Calculated properties

Calculations on Y8N7F [Fm-3m] with DFT-r2SCAN yield a formation energy of -2.1 eV/atom. Calculations on Li3Sb(OH)6Cl2 [P321] with r2SCAN+rVV10 yield a calculated band gap of 4.9 eV. With r2SCAN+rVV10, we obtain for CsTlBr4 [P21/c] a formation energy of -1.1 eV/atom. With the study of a defect (r2SCAN, against HSE06's band edges), we obtain for a Li-on-Mg substitution in ordered Mg0.75Zn0.25O [Cmmm] a formation energy of the defect with the Fermi level at mid-gap, under growth conditions that favour it of -0.55 eV. Calculations on La4FeIr5 [C2/m] with DFT-PBEsol yield a volume per atom of 21 Å³/atom. Calculations on ordered Sr0.8Ca0.2O [P2/m] with DFT-r2SCAN yield a volume per atom of 17 Å³/atom. With a learned potential, on slabs that it relaxed and DFT didn't, we obtain for HfGeBi [P4/nmm] an area-weighted surface energy of the Wulff shape (MLIP-relaxed slabs, no DFT relaxation) of 1.14 J/m^2, an area fraction of the dominant facet family in the Wulff shape (MLIP-relaxed slabs, no DFT relaxation) of 24 %, a flatness of the Wulff construction from slabs optimized with a machine-learned interatomic potential and not with DFT of 1.49, an elongation of the Wulff construction from slabs optimized with a machine learning interatomic potential but not with DFT of 1 and a sphericity of the equilibrium crystal shape from slabs relaxed with a machine-learning potential rather than DFT of 0.93. With DFT-HSE06, we obtain for TiTa2V2O10 [P-421m] a calculated smallest direct gap of 2.76 eV, a density of 6.82 g/cm³ and a decomposition energy (negative if stable) of 9 meV per atom. Calculations on Al2Ti3N4 [P-3m1] with DFT-r2SCAN yield a magnetization M of 0.0 μB per atom. With r2SCAN+rVV10, we obtain for CuGeAsTe [P2/m] a formation energy of 0.0 eV/atom. With DFT-r2SCAN, we obtain for LiZr3Cd3TlB4 [P3m1] a bulk elastic modulus of 87 GPa. Calculations on MgInAl2AsSe4 [P1] with DFT-HSE06 yield a calculated band gap of 2.8 eV. With PBE0, we obtain for CaLaLuO4 [Pnma] a calculated band gap of 5.3 eV. With r2SCAN+rVV10, we obtain for Ca3ThN3 [Pm-3m] (remark: the magnetic order is undecided) a site magnetic moment (max.) of 0.05 μB, a μ0M of 0.09 T and a magnitude of the spin polarisation P at the Fermi energy of 46 %. With DFT-r2SCAN, we obtain for a H interstitial in La3PdGa [Cmmm] a H–host binding energy for a single guest atom of 1.04 eV, a ΔV_rel(H_i) of 8.2 Å3 and a ΔM_tot of the cell on adding one H atom of 0.00 μB. Calculations on LiAlGe2N4 [Pc] with DFT-r2SCAN yield a magnetization M of 0.0 μB per atom. Calculations on Mg9Ni4Cu5Sb9 [I-4m2] with r2SCAN+rVV10 yield a magnetization M of 0.0 μB per atom. With r2SCAN+rVV10, we obtain for the (111) surface of CdSc2Te4 [Fd-3m] a surface energy σ of 0.6 J/m^2. Calculations on ordered Cs1.5Na0.5Cd2Te3 (010) [F222] with r2SCAN+rVV10 yield a surface energy σ of 0.3 J/m^2. With DFT-r2SCAN, we obtain for CeHfO4 [C2/c] a bulk elastic modulus of 152 GPa. With DFT-r2SCAN, we obtain for a neutral Ge monovacancy in triniobium germanide (Nb3Ge) [P42/n] (Ge-rich growth conditions) a formation energy E_f of 3.9 eV. Calculations on the (100) surface of Ni4GeAs [P21/m] (no spin) with DFT-r2SCAN yield a surface energy σ of 0.9 J/m^2. With DFT-r2SCAN, we obtain for HgZr3N2 [P63/mmc] a magnetization M of 0.0 μB per atom. Calculations on FePd6Cu [Fm-3m] with DFT-r2SCAN yield a density of 11.02 g/cm³, a decomposition energy (negative if stable) of 44 meV per atom, a cohesion energy of 4.24 eV/atom and a total density of states (TDOS) at EF of 0.88 per eV per atom. Calculations on Ag3Mg4In2AlS10 [C2] with derived from HSE06, and from the study of doping limits (r2SCAN, against HSE06's band edges) yield a Fermi energy range ΔEF between the two doping limits of 0.83 eV. With DFT-r2SCAN, we obtain for Hf2TiO6 [P21/c] a calculated band gap of 3.3 eV. With DFT-HSE06, we obtain for AgGe(NH3)I3 [Cc] (carriers: holes) a mh* in the lightest direction (HSE06) of 0.38 m₀, a mh* in the heaviest direction (HSE06) of 0.62 m₀, an assured m*_DOS,h (HSE06) of 0.47 m₀, a valence band complexity factor Nv*K* from HSE06 of 0.9, an assured p-type complexity factor at the HSE06 level of 0.9 and a minimum same-k energy spacing between the topmost valence band and the next near the valence band maximum in HSE06 of 0.21 eV. With r2SCAN+rVV10, we obtain for BaSrCuH5 [Ama2] a magnetization M of 0.0 μB per atom. With RPBE, we obtain for the (001) surface of Ba5Ga2 [Ibam] (remark: relaxed again to an a axis 7% longer than its try's) an adsorption energy of atomic nitrogen at the GGA-RPBE level of -1.15 eV. Calculations on CaSn2Te3 [P-3m1] with DFT-HSE06 yield a calculated smallest direct gap of 0.96 eV and a calculated band gap with SOC of 0.76 eV. Calculations on Cu3Au-type Mn3Ge with DFT-r2SCAN yield a bulk elastic modulus of 84 GPa. Experimentally, Mn3Ge (hexagonal kagome, antiferromagnetic, P63/mmc) has a bulk modulus of 65.9 GPa (single crystal, 300 K, resonant ultrasound spectroscopy). Calculations on WPd3 [P63/mmc] with DFT-r2SCAN yield a G-modulus of 90 GPa and a modulus of elasticity in tension of 240 GPa.